Simulation summary

Within DFT (PBEsol), LaPtAuZn2 [P4/nmm] is found to have an electronic DOS in a window of about ±0.4 eV centered on the Fermi energy of 0.546 states/eV per atom. hexagonal MoNi₃ [P6₃/mmc] was studied in DFT (PBEsol), where its mean atomic volume equals 11.5 Å^3/atom. Experiment gives MoNi3 (Pmmn) a volume of 11.90 Å³/atom (diffraction).